Computed values

| compound | symmetry | case | functional | remark | volume [Å³/atom] | measured |
|---|---|---|---|---|---|---|
| Sr4SeTeS2 | Cmmm | - | HISS+SOC | - | 31 | - |
| ScRu3B2 | P6/mmm | - | HSE06 | - | 12 | - |
| 2H-YCuO₂ | P6₃/mmc, no. 194 | +1.6% isotropic strain within the (101̄0) plane | PBEsol | - | 15 | - |
| AgCd₂InS₄ | I4̄2m, no. 121 | - | LDA | - | 23 | - |
| ScInW₂O₈ | P3̄m1, no. 164 | under 6 GPa | PBEsol | - | 16 | - |
| Al₇AsSb₆ | R3m, no. 160 | - | PBEsol | - | 28 | - |
| Si₃C | C2/m, no. 12 | +1.5% isotropic strain within the (001) plane | PET-OMat-S (machine-learned potential) | - | 15 | - |
| TaNb3Ni2 | Amm2 | - | r2SCAN | - | 15 | - |
| CuNb₂Sb₃ | P4̄m2, no. 115 | -0.75% axial strain in the [001] direction | HSE06 | - | 19 | - |
| In₂Al₂NSb₃ | R3m, no. 160 | - | r2SCAN | - | 27 | - |
| Na₃TeF | Pm3̄m, no. 221 | +2.4% axial strain in the [111] direction | r2SCAN+D4 | - | 20 | - |
| BS | P3̄m1, no. 164 | - | r2SCAN+D3(BJ) | - | 14 | - |
| cubic AlP | - | - | r2SCAN | - | 21 | - |
| Ca₂RuPt₃ | R3̄m, no. 166 | - | HSE06 | - | 18 | - |
| LaNbO4 | I41/a | +1.6% biaxial strain in the (001) plane | TM | - | 14 | unstrained LaNbO4 (C2/c): volume 13.95 Å³/atom (diffraction) |
| Cs3Li3Sb2 | R-3m | - | r2SCAN+D3(BJ)-ATM | - | 39 | - |
| WPt2Cu | P4/mmm | +1.5% biaxial strain in the (100) plane | r2SCAN | - | 15 | - |
| PtMnS₄ | P2/m, no. 10 | - | r2SCAN+rVV10 | not the ground state | 19 | - |
| In₃WTe₂ | I4/mmm, no. 139 | - | r2SCAN-L | - | 29 | - |
| W₂TaSi₂C₅ | P3m1, no. 156 | - | SevenNet-l3i5 (machine-learned potential) | - | 12 | - |
| Ba₂RhPd | R3m, no. 160 | +0.75% axial strain in the [11̄00] direction | r2SCAN+rVV10 | - | 37 | - |
| CsMg₄Bi₃ | P4/mmm, no. 123 | - | LDA | - | 32 | - |
| Ga₂AlN₂P | Imm2, no. 44 | +1% isotropic strain within the (100) plane | r2SCAN+D4 | - | 14 | - |
| Cu₆SnGe | P6̄m2, no. 187 | - | r2SCAN-L | - | 14 | - |
| Ta2W2Ru | Fmmm | - | HSE06 | - | 16 | - |
| CrPd₂Zn | Fmmm, no. 69 | - | HSE06 | - | 15 | - |
| rock salt InAs | - | +1% isotropic strain within the (001) plane | PBEsol | - | 23 | unstrained InAs (F-43m): volume 27.79 Å³/atom (diffraction) |
| Mg5S3SeTe | Imm2 | at 0.5 GPa | PBEsol | - | 25 | - |
| CdSiP2 | I-42d | -1% biaxial strain in the (001) plane | r2SCAN | - | 21 | - |
| BaLaZn₄ | P6/mmm, no. 191 | - | HSE12s | - | 27 | - |
| cubic double perovskite Ba₂LuBiO₆ | - | - | HSE06 | - | 16 | - |
| Al2S2Te | I41md | - | HSE06 | - | 26 | - |